Calculated properties

DFT (PBEsol) gives Mg3Nb6O11 (P-3m1, No. 164) a V/N of 12 Å3/atom. Measurements on it find a volume of 11.80 Å³/atom (diffraction).
SG4 gives Pt3Ir2Al (Cmmm, No. 65) a V/N of 14 Å3/atom.
DFT (PBEsol) predicts that Ni7PtSn8 (P-3m1, No. 164) (-0.75% [1-100] uniaxial strain) has a V/N of 17 Å3/atom.
hybrid DFT (HSE06) gives ilmenite NiTiO3 (R-3, No. 148) a V/N of 10 Å3/atom. In experiments on it, the volume is 10.08 Å³/atom (diffraction).